Simulation summary

- kesterite Cu2ZnGeS4 (space group I-4), +3% biaxial strain in the (100) plane: DD-PBE0+SOC calculated band gap 1.52 eV [lab value: unstrained Cu2ZnGeS4 (I-4): band gap = 2.25 eV (single crystal, spectroscopic ellipsometry at room temperature)]
- Cd3Zn2Se2S2Te (space group Imm2): SevenNet-l3i5 (machine-learned potential) formation energy -0.62 eV/atom
- Ge2Bi2TeSe5 (space group Cm): Hartree-Fock+SOC (remark: doubtful: it includes the strain energy of another functional's geometry) energy of mixing from GeBiTe3 and GeBiSe3 in the P-31m structure 1.580 meV/atom
- Cd₂Sn₂SSe₂Te (space group Pmm2), cell parameters taken from Sn₂Pb₂SSe₂Te: hybrid DFT (HSE06) density of states within about 0.2 eV of the Fermi level 0.165 states/eV per atom
- costibite cobalt antimony sulfide (space group Pmn2₁): DFT (PBEsol) density of states within about 0.2 eV of the Fermi level 0.188 states/eV per atom
- Zr₄Se₃S₅ (space group Cm): DFT (LDA) (remark: doubtful: it includes the strain energy of another functional's geometry) formation energy -1.60 eV/atom
- Cu₃In₂FeS₆ (space group C2): DFT (r2SCAN) (remark: not the ground state) magnetic moment 0.41 μB/atom
- Hg3BiClI2 (space group Pm): DFT (r2SCAN) (remark: without LO-TO splitting) highest zone-center phonon 192 cm-1
- YNi₂B₂ (space group C2/c): DFT (PBEsol) volume 11.8 Å³/atom
- Ca₂PdAu (space group Fm3̄m): DFT (PBEsol) volume 21.9 Å³/atom
- GeSi₃ (space group Cmcm), -1.5% biaxial strain parallel to (001): DFT (r2SCAN) longest distance from Si to its first shell of neighbours 2.384 Å, strain normal to the (001) plane 0.744 %
- MgLaIrGe₂ (space group I4̄m2): r²SCAN+SOC density of states within about 0.2 eV of the Fermi level 0.459 states/eV per atom
- LiCd₂InTe₄ (space group I4̄2m): hybrid DFT (HSE06) calculated band gap 1.94 eV
- PbNbNO₂ (space group I4cm): DFT (PBEsol) elastic Debye temperature 385.7 K
- CaLaRu₂Sn₂ (space group P4mm): DFT (PBEsol) density of states within about 0.2 eV of the Fermi level 0.657 states/eV per atom, shear modulus (Hill average) 32.75 GPa, Young's modulus (Hill average) 85.15 GPa, elastic constant C11 141.7 GPa, elastic constant C12 62.91 GPa, elastic constant C13 34.87 GPa
- W₃Mo (space group Cmmm): DFT (LDA) density of states within about 0.2 eV of the Fermi level 0.513 states/eV per atom
- Hf₃TiC₂N₂ (space group P6̄m2): PBEsol+DMFT largest lasting moment of a d shell in the paramagnet 0.124 μB, largest instantaneous moment of a d shell 1.450 μB, mass enhancement of the quasiparticles 1.093
- RbNaPdC₂ (space group P3m1): DFT (PBEsol) elastic constant C33 289.5 GPa, elastic constant C44 4.60 GPa, Poisson's ratio (Hill average) 0.357, longitudinal speed of sound in a polycrystal 3.990 km/s, transverse speed of sound in a polycrystal 1.880 km/s, elastic Debye temperature 222.4 K
- ZrTi₃Mo₆Cr₂ (space group R3m): BEEF-vdW formation energy -0.01 eV/atom
- ZnCd₂Hg₃Te₆ (space group P3m1): PET-MAD-S 1.6+D3(BJ) (machine-learned potential) elastic constant C44 10.60 GPa, Poisson's ratio (Hill average) 0.360, longitudinal speed of sound in a polycrystal 2.953 km/s, transverse speed of sound in a polycrystal 1.381 km/s, elastic Debye temperature 143.5 K
- CsLiZnF₆ (space group P312), under +1.5% shear between [112̄0] and [11̄00]: DFT (r2SCAN) mean distance to the nearest neighbour 2.009 Å, shortest distance from Zn to its first shell of neighbours 1.883 Å, longest distance from Zn to its first shell of neighbours 1.894 Å
- Li₂CdSnTe₃Se (space group Cm): HISS volume 30.7 Å³/atom
- A15 V₃Pd: vdW-DF-C09 lowest optical phonon at the zone centre (negative if imaginary) 90.37 cm⁻¹
- Ga2Al3PSb4 (space group R3m), +3% shear strain between [0001] and [11-20]: MACE-MPA-0 (machine-learned potential) lowest optical phonon at the zone centre (negative if imaginary) 34.60 cm⁻¹